First-principles data

According to DFT-HSE06, Al2YSc3O9 (No. 156) has a theoretical direct band gap of 4.695 eV.
According to SCAN, a sheet of bismuth(III) sulfide (+2% biaxial strain in its plane) has an ionization potential (IP) of 6.18 eV.
According to DFT-PBE, Cd4SeTe3 (No. 156) (-2% biaxial strain in the (0001) plane) has an ε⊥ (normal to the (0001) plane) of 1.551 %.
According to DFT-r2SCAN, Ag2CuIn (No. 156) (at 5 GPa) has a DOS within ~0.2 eV of EF of 0.256 states/eV per atom.
At the PET-OMat-S (machine-learned potential) level, GeVCSn (No. 115) shows an arithmetic mean of the Voigt and Reuss shear moduli of 17.57 GPa, a modulus of elasticity (Hill average) of 48.93 GPa, a stiffness matrix element C11 of 102.9 GPa, a stiffness matrix element C12 of 43.20 GPa, a stiffness matrix element C13 of 81.67 GPa and a stiffness matrix element C33 of 115.0 GPa.
At the DFT-PBE level, Ti2NbVO8 (No. 47) (-2% biaxial strain in the (100) plane) shows a magnetic moment of 0.14 Bohr magnetons per atom.
At the optB88-vdW level, MnFeCoGe (No. 216) shows an average volume per atom of 11.5 Å^3/atom.
According to CHGNet 0.3.0 (machine-learned potential), HgZnSSe (R3m) has an average volume per atom of 24.9 Å^3/atom.
According to SevenNet-0+D3(BJ) (machine-learned potential), Hf2SiGeO8 (No. 44) has a lowest optical-branch frequency at the BZ center (negative for an imaginary mode) of 83.88 cm-1.
At the DFT-PBE level, Si2GeSn (No. 115) (+0.8% uniaxial strain along [110]) shows an average volume per atom of 24.9 Å^3/atom.
At the DFT-r2SCAN level, Ti2NbTa2C5 (No. 160) (at 1.5 GPa) shows a dilatation ΔV/V of -0.500 %.
At the DFT (LDA) level, Na3TaSe4 (I-43m) shows an average volume per atom of 23.7 Å^3/atom.
According to DFT-PBEsol, NiReS4 (No. 10) has a DOS within ~0.2 eV of EF of 0.513 states/eV per atom.
According to MACE-MPA-0 (machine-learned potential), Ag2TaNbO6 (No. 146) has a bulk modulus of 124 GPa.
According to PBE+D3(BJ), alpha-quartz silica has a theoretical VBM–CBM gap of 6.85 eV. Experiment gives SiO2 (P3221) a band gap of 9.0 eV (quartz, approximate).
According to DFT (LDA), MgSO4 (Cmcm) (remark: doubtful: it includes the strain energy of another functional's geometry) has a formation energy from the elements of -2.32 eV per atom. Measurements on it find a formation enthalpy of -1284.9 kJ/mol, or -2.2195 eV/atom (298 K).
At the DFT-PBE level, a sheet of ZrTi3Te4P2 shows a DOS within ~0.2 eV of EF of 0.446 states/eV per atom.
According to PET-MAD-S 1.6 (machine-learned potential), Li4Au3Cu3Ge2 (No. 8) has a formation energy from the elements of -0.23 eV per atom.
According to DFT-r2SCAN, wurtzite GaP (P63mc) (-1.5% biaxial strain in the (0001) plane) (remark: without LO-TO splitting) has an ω_max(Γ) of 380 cm-1. Measurements on unstrained GaP (zinc blende, F-43m) find a highest zone-centre phonon of 367.3 cm⁻¹ (300 K, Raman scattering).
At the LDA (VWN) level, MoVS4 (No. 187) (+1.5% biaxial strain in the (0001) plane, other dimensions held) shows a DOS within ~0.2 eV of EF of 0.534 states/eV per atom and a maximum local spin moment of 0.002 μ_B.
At the GW (G0W0@PBE) level, BaSnO2 (No. 129) shows a theoretical VBM–CBM gap of 2.31 eV.
According to DFT-PBE, α-GeTe (R3m) has a hole effective mass (harmonic mean over directions) of 0.237 mₑ. Measurements on it find a hole mass of 0.3 m_e (2e+20 carriers per cm³, density-of-states).
At the DFT-HSE06 level, a sheet of MoSSe (+1% biaxial strain in its plane) shows a theoretical VBM–CBM gap of 1.86 eV.
At the DFT-PBE level, wurtzite zinc oxide (-0.8% biaxial strain in the (0001) plane) (remark: without LO-TO splitting) shows an ω_max(Γ) of 547 cm-1. When ZnO (P63mc) is measured, the highest zone-centre phonon is 552 cm⁻¹ (the silent B1 mode, at 10 K, by inelastic neutron scattering, on a single crystal).